First-principles data

compound & symmetry & case & theory & remark & result & experimental value \\
\hline
Sn2ZrS6 & P-3m1, no. 164 & - & r²SCAN & - & electron effective mass 0.63 m_0 & - \\
ZrVN2Cl & F222, no. 22 & - & r²SCAN & - & net magnetic moment μ 0.00 μB per atom & - \\
sodalite-type Al6Cd4O12S & - & uniaxial strain ∥ [111]: -2% & GGA-PBE & - & a-axis lattice constant 8.923 Å; mass per unit volume 3.908 g/cm3; average nearest-neighbour interatomic distance 1.882 Å; shortest center-to-vertex distance in the O coordination polyhedron 1.765 Å; first-shell O bond distance (max.) 1.773 Å; mean ε_trans 0.651 % & unstrained Al6Cd4O12S (I-43m): a = 8.82 Å (powder) \\
HfTaSe4 & P-6m2, no. 187 & - & rev-vdW-DF2 & without LO-TO splitting & maximum zone-center phonon frequency (no LO-TO splitting) 245 1/cm & - \\
PbSrHf2O6 & I-42m & - & GGA-PBE & - & mass per unit volume 8.792 g/cm3; average nearest-neighbour interatomic distance 2.206 Å; a-axis lattice constant 5.809 Å; cell length c 8.372 Å; average distance from the Hf site to its 6 nearest neighbors 2.096 Å & - \\
CdZnAl4O8 & F-43m & - & TPSS & - & volume 10.2 Å^3/atom & - \\
SnBaS2 & P21/c, no. 14 & (010) plane strained biaxially by +1% & LDA & - & volume 27.5 Å^3/atom & unstrained SnBaS2 (P21/c): volume 28.57 Å³/atom (diffraction) \\
SnPbLi2 & P4/mmm, no. 123 & - & vdW-DF-cx & - & bulk elastic modulus 34 GPa & - \\
Pb2TiSnO6 & P4/mmm & - & AM05 & doubtful & electron effective mass 0.71 m_0 & - \\
GaSe & P-6m2, no. 187 & uniaxial strain ∥ [11-20]: -1.2% & HSE06@PBE & - & calculated energy gap 1.65 eV & unstrained GaSe (P-6m2): band gap 2.0 eV (300 K) \\
GaBNAs & R3m, no. 160 & - & r²SCAN & doubtful: it includes the strain energy of another functional's geometry & formation energy per atom -0.37 eV/atom & - \\
Ga8CoGd2 & P4/mmm, no. 123 & - & PBE+U & - & formation energy per atom -0.46 eV/atom & - \\